Calculated properties

Calculations on rhombohedral germanium telluride (at 1.5 GPa) with r2SCAN meta-GGA yield a lowest zone-center optical phonon frequency (negative if imaginary) of 96.62 cm⁻¹ and a lattice thermal conductivity in the c direction at 300 K of 2.911 W/m·K. As measured, GeTe (R3m) at ambient pressure has a thermal conductivity of 1.75 W/(m K) (polycrystal, 295 K, less the electrons' part, laser flash).
Calculations on Sr₂Cu₂SSeF₂ (No. 99) with GGA-PBEsol yield an elastic stiffness constant C33 of 94.43 GPa, an elastic stiffness constant C44 of 39.09 GPa, a νH of 0.289, a longitudinal acoustic velocity (polycrystalline average) of 4.614 km/s, an isotropic aggregate VS of 2.513 km/s and a Debye temperature from elastic constants of 325.1 K.
With PET-MAD-S 1.6 (machine-learned potential), we obtain for Rb₂LiIrCl₆ (No. 87) (remark: doubtful) an elastic stiffness constant C44 of 18.73 GPa, a νH of 0.265, a longitudinal acoustic velocity (polycrystalline average) of 3.521 km/s, an isotropic aggregate VS of 1.991 km/s and a Debye temperature from elastic constants of 227.7 K.
Calculations on Co₂FeAl (No. 225) (-1.5% uniaxial strain along [111]) with SevenNet-0 (machine-learned potential) yield an E_strain of 2.056 meV atom⁻¹ and a σ (uniaxial, tension positive) of -3.873 GPa.
With SevenNet-0 (machine-learned potential), we obtain for Ge5Si2C (P3m1) (+0.75% uniaxial strain along [11-20]) (remark: without LO-TO splitting) a top zone-centre optical mode of 675 cm⁻¹.
With r2SCAN meta-GGA, we obtain for Hf4TaW3Si4 (I-42m) (-0.75% biaxial strain in the (001) plane) a DOS near EF (about ±0.4 eV) of 0.436 states/eV per atom, an E_strain of 2.458 meV atom⁻¹ and a direction-averaged in-plane stress σip (positive for tension) of -3.226 GPa.
Calculations on ordered Cs₀.₇₅K₀.₂₅AgO (No. 1) with r2SCAN meta-GGA yield an E_f of -0.83 eV/atom.
Calculations on ordered CaGa₁.₅Al₀.₅ (No. 8) with DFT-LDA yield a DOS near EF (about ±0.2 eV) of 0.340 states/eV per atom.
With r2SCAN meta-GGA, we obtain for Pt4GeSi (P4mm) a theoretical density of 15.75 g/cm³, an average nearest-neighbor distance of 2.361 Å, a lattice parameter a of 3.830 Å, a lattice parameter c of 6.332 Å and an average distance from the Pt site to its first coordination shell of 2.765 Å.
With GGA-PBEsol, we obtain for Pt6Cd3Ag (Pm) a longitudinal acoustic velocity (polycrystalline average) of 4.041 km/s, an isotropic aggregate VS of 1.847 km/s and a Debye temperature from elastic constants of 245.8 K.
With DFT-LDA, we obtain for Mo₈Al₃B (No. 89) a calculated bandgap of 0.00 eV.
Calculations on Cu₂AsTe (No. 187) (on the lattice of Pd2AsTe) with HSE06 hybrid DFT yield a DOS near EF (about ±0.2 eV) of 0.508 states/eV per atom and an average Fermi velocity of 7.885 10⁵ m/s.
With PET-MAD-S 1.6 (machine-learned potential), we obtain for Cu2SiSe2Te (Imm2) a lowest zone-center optical phonon frequency (negative if imaginary) of 55.83 cm⁻¹, an orientation-averaged phonon thermal conductivity at 300 K of 5.149 W/m·K and an isotropic average of the lattice thermal conductivity tensor at 300 K in the absence of isotopic disorder of 5.232 W/m·K.
Calculations on ordered Si₀.₅Sn₀.₅ (No. 199) with HSE06 hybrid DFT yield a volume per atom of 24.1 Å^3/atom.
With HISS+SOC, we obtain for Pb4SSe2Te (P2/m) (remark: doubtful: the gap is so narrow that the bands may be crossed or inverted) a calculated bandgap of 0.13 eV.
Calculations on CaAuZn₂Sn (No. 107) with vdW-DF-C09 (remark: doubtful: it relaxed to a cell whose proportions differ from the given one's by over 8%) yield an E_f of -0.38 eV/atom.
Calculations on PtPd₅ (No. 187) with HSE06 hybrid DFT yield a DOS near EF (about ±0.2 eV) of 1.579 states/eV per atom.
Calculations on Pt₄Pd₆LiCu (No. 139) with HSE06 hybrid DFT yield a DOS near EF (about ±0.4 eV) of 0.842 states/eV per atom.
With GGA-PBEsol, we obtain for TlAuI₂ (No. 12) (+1% uniaxial strain along [001]) a volume per atom of 39.1 Å^3/atom.
With r2SCAN meta-GGA, we obtain for ordered Al₀.₂₅In₀.₇₅P₀.₇₅Sb₀.₂₅ (No. 6) (+2.4% uniaxial strain along [100]) (remark: without LO-TO splitting) a top zone-centre optical mode of 412 cm⁻¹.
With DD-r2SCANH, we obtain for barium gallate (No. 4) a calculated smallest valence-to-conduction band gap at the same k-point of 6.512 eV.
Calculations on B3As2Sb (Imm2) (+3% uniaxial strain along [010], other dimensions held) with HSE06 hybrid DFT yield a calculated smallest valence-to-conduction band gap at the same k-point of 1.823 eV.
Calculations on Ge₂Bi₂Te₅ (No. 160) with r2SCAN+rVV10 yield a lattice parameter a of 4.262 Å, a lattice parameter c of 54.34 Å, a theoretical density of 6.999 g/cm³ and an average nearest-neighbor distance of 2.965 Å. In the lab, Ge2Bi2Te5 (trigonal, P-3m1) shows a density of 7.28 g/cm³ (87 K, calculated from lattice parameters).
With r2SCAN meta-GGA, we obtain for In₄N₂PAs (No. 6) (+2.25% shear strain between [010] and [001]) a DOS near EF (about ±0.2 eV) of 0.129 states/eV per atom, an E_strain of 1.112 meV atom⁻¹ and a τ of 0.729 GPa.